Calculated properties

formula	space group	case	method	remark	result	measured
W2MoSe4S2	P3m1	electrons	HSE06 with spin–orbit coupling	-	maximum PF/τ at 600 K with a Seebeck coefficient of at least 100 μV/K in magnitude 11 ×10¹⁰ W/(m K² s); maximum PF/τ at 900 K with a Seebeck coefficient of at least 100 μV/K in magnitude 16 ×10¹⁰ W/(m K² s)	-
Be4TeO7	F-43m	-	r2SCAN meta-GGA	-	Kurtz–Perry effective second-harmonic generation coefficient dKP 0.10 pm/V; maximum second-order NLO coefficient d for co-polarized fundamental and SH waves 0.14 pm/V; Miller δ 0.011 pm/V	-
intermetallic TaFeRhGa	F-43m	-	r²SCAN with spin–orbit coupling	-	μ_orb of Rh (spins ∥ c) 0.023 μ_B; mL(Rh) with spins along the a direction 0.007 μ_B	-
BaMg2Au	Cmcm	-	r2SCAN meta-GGA	-	Vzz at the Au nucleus 26.8 ×10²¹ V/m²; Au quadrupolar asymmetry parameter ηQ 0.64; absolute value of the nuclear quadrupole coupling constant of gold 355 MHz; maximum gold nuclear quadrupole resonance (NQR) frequency 189 MHz	-
CaBi2F12	P-1	holes	HSE06 with spin–orbit coupling	The holes are so heavy that they may hop rather than move in bands, which the calculation assumes	thermopower at 900 K for a doping level of 1e+18 cm⁻³ 942 μV/K; thermopower at 900 K for a doping level of 1e+19 cm⁻³ 744 μV/K; thermopower at 900 K for a doping level of 1e+20 cm⁻³ 546 μV/K; thermopower at 900 K for a doping level of 1e+21 cm⁻³ 347 μV/K	-
ZnY2Se4 spinel	-	Y vacancy	r²SCAN+rVV10 with HSE06 band edges	-	no. of unpaired e⁻ (charge +3) 0.00; no. of unpaired e⁻ (charge +1) 0.00; no. of unpaired e⁻ (charge -3) 0.00	-
AcRhSbO6	P-31c	-	r2SCAN meta-GGA	-	band center ε_5s − E_VBM of occupied Sb states -8.34 eV; band center ε_5p − E_VBM of occupied Sb states -5.35 eV; band center ε_2p − E_VBM of occupied O states -3.32 eV	-
HfZrAu2Ge4	P4mm	-	r2SCAN meta-GGA	-	Vzz at the Hf nucleus -0.96 ×10²¹ V/m²; absolute value of the nuclear quadrupole coupling constant of hafnium 78.2 MHz; maximum hafnium nuclear quadrupole resonance (NQR) frequency 16.8 MHz	-
Ba2InNbO6	Fm-3m	La on Ba's site	r²SCAN with HSE06 band edges	further charges may be stable	donor ionization energy (+1/0) 0.73 eV	-
cesium lithium mercury sulfide (CsLiHgS2)	Cmme	-	r²SCAN+rVV10	-	Vzz at the Hg nucleus -75.7 ×10²¹ V/m²; Hg quadrupolar asymmetry parameter ηQ 0.17; absolute value of the nuclear quadrupole coupling constant of mercury 708 MHz; maximum mercury nuclear quadrupole resonance (NQR) frequency 356 MHz	-
a-Co0.56Zr0.12B0.11P0.21	-	-	r2SCAN meta-GGA	a learned potential made the glass; the density missed its lab check	mean coordination by solid-angle shells 11.145; mean bond length by solid-angle shells 2.503 Å	-
tetragonal CuAlSe2(101) covered by tetragonal MgGeP2(101), coincidence cell 2	-	-	r²SCAN+rVV10 with dielectric-dependent hybrid r²SCAN band edges	this method missed its lab check	valence-band edge of MgGeP2 above that of CuAlSe2 -0.13 eV	-
Cs5Re2N6	C2/c	-	r²SCAN+rVV10	-	calculated band gap 0.90 eV	-
FePd6Te	P4/mmm	-	r²SCAN with spin–orbit coupling	-	anisotropy constant K 0.10 MJ/m³; magnetocrystalline anisotropy energy 0.079 meV per magnetic atom; anisotropy field 0.60 T; hardness parameter κ 0.84; theoretical maximum energy product 36 kJ/m³	-
barium silver phosphide (Ba5Ag2P)	C2/c	-	r2SCAN meta-GGA	-	Vzz at the Ag nucleus 6.38 ×10²¹ V/m²; Ag quadrupolar asymmetry parameter ηQ 0.73; Vzz at the P nucleus -1.00 ×10²¹ V/m²; P quadrupolar asymmetry parameter ηQ 0.66	-
MoN/AlAs(001) Schottky junction	-	-	r2SCAN meta-GGA	-	interfacial energy per unit area (γ_int) -0.50 J m⁻²	-
Mn3Rh12Ir	P4/mmm	193Ir Mössbauer spectrum	r2SCAN meta-GGA	-	quadrupolar splitting for Ir -0.09 mm/s	-
iron aluminum carbide (Fe4Al2C)	I41/amd	-	r²SCAN with spin–orbit coupling	-	μ_orb of C (spins ∥ c) 0.003 μ_B; C orbital moment for magnetization along the b axis -0.003 μ_B	-
silver beryllium tin telluride (Ag2BeSnTe4)	I-42m	-	GW (G0W0 from HSE06)	-	calculated band gap 0.56 eV	-
TiK2SeS2	Cmcm	-	r²SCAN+rVV10 shifted to the HSE06 gap	-	calculated offset of the absorption onset above the band gap 0.07 eV; coefficient of direct absorption for 589 nm light 4.1 per μm	-
intermetallic Sr11Au4In9	Cmmm	197Au Mössbauer spectrum	r2SCAN meta-GGA	-	quadrupolar splitting for Au 4.28 mm/s; Vzz at the Au nucleus 38.4 ×10²¹ V/m²; Au quadrupolar asymmetry parameter ηQ 0.56	-
AlGaMgTe2Se2	C2	-	r²SCAN+rVV10	-	r.m.s. amplitude of vibration of selenium parallel to the a axis at 298 K 0.106 Å; square root of the b-axis mean-square displacement of Se at 298 K 0.113 Å; rms displacement of Se along c at 298 K 0.113 Å	-
V2Ba2Te2O11	P21/m	on the r2SCAN structure	G0W0 from PBE	-	calculated direct band gap 5.16 eV	-
francium silver gold sulfide (FrAg2AuS2)	C2/m	197Au Mössbauer spectrum	r²SCAN+rVV10	-	quadrupolar splitting for Au -5.33 mm/s; Vzz at the Au nucleus -50.2 ×10²¹ V/m²; Au quadrupolar asymmetry parameter ηQ 0.07	-
ReC2O2I2	R-3	-	r²SCAN with spin–orbit coupling	-	m_orb(I) for M ∥ [1 0.51 0.01] 0.009 μ_B; m_orb(I) for M ∥ [−0.02 1 0.03] 0.009 μ_B	-
intermetallic Y3Ag2Au	P-3m1	197Au Mössbauer spectrum	r2SCAN meta-GGA	-	quadrupolar splitting for Au 0.25 mm/s; Vzz at the Au nucleus 2.34 ×10²¹ V/m²; Au quadrupolar asymmetry parameter ηQ 0.00	-
K2Ce(PO4)2	I41/amd	on the r2SCAN structure	G0W0 from HSE06	-	calculated band gap 4.43 eV	K2Ce(PO4)2 (P21/c): band gap = 2.46 eV (optical absorption)
cesium manganese phosphide (CsMnP)	P4/nmm	-	r2SCAN meta-GGA	-	critical temperature for antiferromagnetic order 319 K; magnetic ordering temperature in the mean-field approximation 1040 K; θCW -2240 K	-
Ti5Mn4Ir	P4/mmm	-	r2SCAN meta-GGA	-	Vzz at the Ir nucleus -10.6 ×10²¹ V/m²; Ir quadrupolar asymmetry parameter ηQ 0.00; absolute value of the nuclear quadrupole coupling constant of iridium 209 MHz; maximum iridium nuclear quadrupole resonance (NQR) frequency 105 MHz	-
intermetallic Ti2IrAu	P4/mmm	-	r2SCAN meta-GGA	-	slowest spin-wave velocity vsw 18 km/s	-
intermetallic CrRu4Ga3	I4/mmm	-	r2SCAN meta-GGA	-	θCW 78 K	-
intermetallic Mg5Ni	C2/m	-	r2SCAN meta-GGA	-	mean net atomic charge of Ni from Bader analysis -4.72 e	-